{"compound": "Si2N2O", "space_group": "Cmc21", "method": "r²SCAN", "V/N [Å3/atom]": 12, "measured": "volume = 11.82 Å³/atom (diffraction)"}